Computed values

## NbMoAs₂ (space group P3̄m1), tin atom occupying an arsenic lattice site (site 2 of 2), substituted fraction x = 1/16
DFT (r2SCAN) results
lattice constant a: 6.784 Å
lattice constant c: 6.863 Å
mean distance from the doped site to its 6 nearest neighbours: 2.747 Å
change in volume per atom: 1.424 %

## SnGeO₄ (space group P4̄2₁m)
DFT (PBEsol) results
lattice constant a: 4.599 Å
lattice constant c: 6.116 Å

## Cd₃Zn₅S₈ (space group P3m1), magnesium atom occupying a zinc lattice site (site 1 of 5), substituted fraction x = 1/15
DFT (PBEsol) results
lattice constant a: 3.907 Å
lattice constant c: 25.86 Å
mean distance from the doped site to its 4 nearest neighbours: 2.448 Å
change in volume per atom: 0.676 %

## MgCdTi₂O₆ (space group R3), tantalum atom occupying a titanium lattice site (site 1 of 2), substituted fraction x = 1/8
DFT (PBEsol) results
lattice constant a: 5.180 Å
lattice constant c: 14.29 Å
mean distance from the doped site to its 6 nearest neighbours: 1.996 Å
change in volume per atom: 1.277 %

## LiH₂OCl (space group Cmcm)
DFT (PBEsol) results
lattice constant a: 7.558 Å
lattice constant b: 7.552 Å
lattice constant c: 7.515 Å
density: 1.871 g/cm³
mean distance to the nearest neighbour: 1.421 Å
mean distance from Cl to its 2 nearest neighbours: 2.107 Å
expt.: a = 7.583, b = 7.681, c = 7.623 Å (diffraction, on the paper's own axes); LiH2OCl (tetragonal, P42/nmc): density = 1.78 g/cm³

## HgLi₃ (space group Fm3̄m)
DFT (PBE) results
lattice constant a: 6.563 Å
density: 5.202 g/cm³
mean distance to the nearest neighbour: 2.842 Å
shortest distance between two atoms: 2.842 Å
expt.: a = 6.597 Å (BiF3 type)

## BN (space group F4̄3m), zinc atom occupying a boron lattice site, doped with 3.7% zinc
DFT (PBE) results
lattice constant a: 3.662 Å
mean distance from the doped site to its 4 nearest neighbours: 1.823 Å
change in volume per atom: 3.116 %

## pyrite-type ZnSe2 (space group Pa-3), Br substituting for Se, 1 in 16
DFT (PBEsol) results
lattice constant a: 6.262 Å
mean distance from the doped site to its 4 nearest neighbours: 2.719 Å
change in volume per atom: 0.865 %

## Ga₅AlN₆ (space group P3m1), oxygen atom occupying a nitrogen lattice site (site 3 of 6), doped with 5.56% oxygen
DFT (PBEsol) results
lattice constant a: 3.180 Å
lattice constant c: 15.56 Å
mean distance from the doped site to its 4 nearest neighbours: 2.022 Å
change in volume per atom: 1.272 %

## WTaSeTe₃ (space group P3m1), vanadium atom occupying a tungsten lattice site, substituted fraction x = 1/4
rev-vdW-DF2 results
lattice constant a: 3.549 Å
lattice constant c: 13.64 Å
mean distance from the doped site to its 6 nearest neighbours: 2.624 Å
change in volume per atom: -0.474 %

## chalcopyrite ZnSiAs₂
DFT (PBEsol) results
lattice constant a: 5.594 Å
lattice constant c: 10.93 Å
density: 4.724 g/cm³
mean distance to the nearest neighbour: 2.387 Å
mean distance from Zn to its 4 nearest neighbours: 2.438 Å
expt.: a = 5.61, c = 10.88 Å (chalcopyrite, 298 K), density = 4.7 g/cm³ (chalcopyrite)

## W₂Mo₂SSe₇ (space group Pm), arsenic atom occupying a selenium lattice site (site 5 of 7), substituted fraction x = 1/14
r2SCAN+D3(BJ) results
lattice constant a: 5.701 Å
lattice constant b: 3.293 Å
lattice constant c: 12.78 Å
mean distance from the doped site to its 3 nearest neighbours: 2.508 Å
change in volume per atom: -0.948 %

## Al₂GaP₃ (space group P3m1), silicon atom occupying an aluminum lattice site (site 2 of 2), substituted fraction x = 1/8
DFT (PBE) results
lattice constant a: 3.889 Å
lattice constant c: 9.453 Å
mean distance from the doped site to its 4 nearest neighbours: 2.317 Å
change in volume per atom: -1.081 %

## Mo₃ReS₈ (space group Imm2), antimony atom occupying a sulfur lattice site (site 2 of 4), doped with 6.25% antimony
PBE+D3(BJ) results
lattice constant a: 3.154 Å
lattice constant b: 24.56 Å
lattice constant c: 5.443 Å
mean distance from the doped site to its 3 nearest neighbours: 2.756 Å
change in volume per atom: 2.263 %

## antifluorite Be₂C, nitrogen atom occupying a carbon lattice site, substituted fraction x = 1/8
DFT (r2SCAN) results
lattice constant a: 4.327 Å
mean distance from the doped site to its 8 nearest neighbours: 1.922 Å
change in volume per atom: -0.065 %

## ε-TaN (space group P6̄2m)
DFT (PBEsol) results
lattice constant a: 5.183 Å
lattice constant c: 2.899 Å
density: 14.40 g/cm³
mean distance to the nearest neighbour: 2.078 Å
shortest distance between two atoms: 2.039 Å
expt.: a = 5.191, c = 2.906 Å (ε, hexagonal), density = 14.3 g/cm³ (ε, hexagonal)